inverse perovskite Sr$_3$PbO | optB88-vdW | atomic volume: 27.5 Å³/atom [experiment: volume 27.32 Å³/atom (diffraction)]
In$_4$O$_4$SeS [P$\bar{6}$m2], -0.5% equibiaxial strain in (0001) | PBE0 | calculated min. direct gap: 0.582 eV
IrSi2 [Fm-3m], +1.2% uniaxial strain along [001] | optB88-vdW | lowest q = 0 optical phonon frequency ν$_{opt}$ (minus sign if imaginary): 241.5 cm⁻¹
Mn2SeSO8 [Amm2, no. 38], (001) biaxial strain, ε = -1% | r2SCAN | magnetization M: 0.83 μ_B/atom